{"compound": "trigonal ordered Ga0.5Al0.5Sb", "space_group": "P3m1", "method": "PET-OMAD-S+D3(BJ) (machine-learned potential)", "volume [Å³/atom]": 27.8}
{"compound": "orthorhombic Ru3TaSc2Si3", "space_group": "Amm2", "method": "GGA-PBEsol", "volume [Å³/atom]": 14.9}
{"compound": "monoclinic Ga2Zn2CaN4", "space_group": "Cm", "method": "GGA-PBEsol", "volume [Å³/atom]": 12.1}
{"compound": "HP-Bi2O3", "space_group": "P31c", "method": "HSE", "volume [Å³/atom]": 16.3, "measured": "Bi2O3 (P-421c): volume = 16.91 Å³/atom (diffraction)"}
{"compound": "monoclinic Ga2AlLa3Mg3Si3", "space_group": "C2", "method": "GGA-PBEsol", "volume [Å³/atom]": 22.9}
{"compound": "monoclinic SiSSe", "space_group": "C2/m", "system": "at 2 GPa", "method": "r²SCAN+D3(BJ)", "volume [Å³/atom]": 23.5}
{"compound": "orthorhombic Pt2MnTa", "space_group": "Fmmm", "method": "HSEsol", "volume [Å³/atom]": 15.1}
{"compound": "tetragonal trilithium niobate", "space_group": "I4/mmm", "system": "at 3 GPa", "method": "HSE", "volume [Å³/atom]": 8.6, "measured": "Li3NbO4 (C2/m) at ambient pressure: volume = 9.48 Å³/atom (300 K, diffraction)"}
{"compound": "monoclinic ordered Sn0.2Si0.2Ge0.6", "space_group": "C2/m", "method": "HSEsol", "volume [Å³/atom]": 23.8}
{"compound": "monoclinic Zn2Ti3ZrN2", "space_group": "Pm", "method": "optPBE-vdW", "volume [Å³/atom]": 14.1}
{"compound": "orthorhombic Al2In3P3As2", "space_group": "Imm2", "system": "-1% biaxial strain in the (001) plane", "method": "r²SCAN", "volume [Å³/atom]": 24.3}
{"compound": "hexagonal AlNaAsH", "space_group": "P6_3mc", "system": "+2% uniaxial strain along [11-20]", "method": "WC", "volume [Å³/atom]": 18.7}
{"compound": "Hf2SnSSe5", "space_group": "Cm", "system": "+1% uniaxial strain along [010]", "method": "vdW-DF2", "volume [Å³/atom]": 28.5}
{"compound": "Ba2Y2LiAg3", "space_group": "I4mm", "system": "-1% uniaxial strain along [001]", "method": "MACE-MPA-0 (machine-learned potential)", "volume [Å³/atom]": 29.4}
{"compound": "tetragonal Ir2CaAs2", "space_group": "I4/mmm", "method": "r²SCAN", "volume [Å³/atom]": 19.1}
{"compound": "HgF", "space_group": "I4/mmm", "method": "rVV10", "volume [Å³/atom]": 18.9, "measured": "volume = 18.25 Å³/atom (diffraction)"}